Computed values

Cs<sub>2</sub>KNp<sub>3</sub>O<sub>12</sub> (space group R-3m) was studied in r2SCAN, where its electron density of states mass equals 21 m_e, its effective density of conduction states at 300 K equals 2.4e+21 per cm³, its distance to the next conduction band equals 0.01 eV, its hole mass equals 5.8 m_e, its hole density of states mass equals 5.2 m_e and its effective density of valence states at 300 K equals 3e+20 per cm³. Within r²SCAN+rVV10, AlPS<sub>4</sub> (space group P-1) is found to have a volume of 22.0 Å³/atom. When AlPS4 (P222) is measured, the volume is 23.99 Å³/atom (diffraction). Within r2SCAN, Sr<sub>4</sub>Rh<sub>3</sub>Zn (space group Pmm2) is found to have a resistivity times mean free path along worst axis of 101 ×10⁻¹⁶ Ω m². CaRhAs<sub>2</sub> (space group Cmcm) was studied in r2SCAN, where its mean Bader basin volume (Ca) equals 14.0 Å³, its mean Bader basin volume (Rh) equals 19.8 Å³ and its mean Bader basin volume (As) equals 23.2 Å³. Within r2SCAN, Li<sub>2</sub>RhPtCd<sub>2</sub>In<sub>2</sub> (space group P-4m2) is found to have a colour CIELAB (L*) of 77, a colour CIELAB (a*) of 8, a colour CIELAB (b*) of 9 and a colour CIELAB (C*) of 13. Within r²SCAN+U, Cs2RbTiF6 (space group P-1) is found to have a site moments (Ti) of 0.71 μB. Within r2SCAN, Cr<sub>2</sub>Ni<sub>5</sub>Rh<sub>2</sub> (space group P-1) is found to have a nearest neighbours (Ni–Ni) of 2.50 Å, a nearest neighbours (Ni–Rh) of 2.51 Å and a nearest neighbours (Cr–Ni) of 2.53 Å. Within r²SCAN+U, CoCr3(PO4)4 (space group Pm) is found to have an electron mass (along a) of 10 m_e. Sr<sub>2</sub>YCu<sub>4</sub>O<sub>8</sub> (space group Cmmm) was studied in r2SCAN, where its volume equals 12.7 Å³/atom. SnN2F2 (space group Cm) was studied in r²SCAN+rVV10, where its nearest neighbours (N–N) equals 1.09 Å and its nearest neighbours (Sn–F) equals 2.03 Å. CaMgRhIn<sub>3</sub> (space group Pmma) was studied in r2SCAN, where its states at the Fermi level equals 0.35 per eV per atom. Zn2Fe3CrO8 (space group R-3m) was studied in r²SCAN+U shifted to the HSE06 gap, where its onset of direct absorption at 1 per μm equals 3.07 eV, its computed onset above band gap equals 0.20 eV, its onset of direct absorption at 10 per μm equals 3.93 eV, its direct absorption at 589 nm equals 0.00 per μm and its efficiency of an ideal solar cell 0.5 μm thick by direct absorption equals 3.5 %. Within r2SCAN, Ca<sub>3</sub>Mg<sub>2</sub>Cu<sub>2</sub>P<sub>4</sub> (space group P-3m1) is found to have an electron effective mass of 0.68 m_e. TiTaN (space group P3m1) was studied in HSE06, where its computed band gap equals 0.00 eV. NaSmCoWO<sub>6</sub> (space group P2<sub>1</sub>) was studied in r²SCAN+U shifted to the HSE06 gap, where its refractive index at long wavelengths equals 2.14, its electronic permittivity equals 4.59, its refractive index at 589 nm equals 2.21, its birefringence at long wavelengths equals 0.056, its birefringence at 589 nm equals 0.070 and its Abbe number equals 21. Rh<sub>3</sub>CuGa<sub>2</sub> (space group P-3m1) was studied in r2SCAN, where its mean interband ε2 from 800 to 2500 nm equals 21.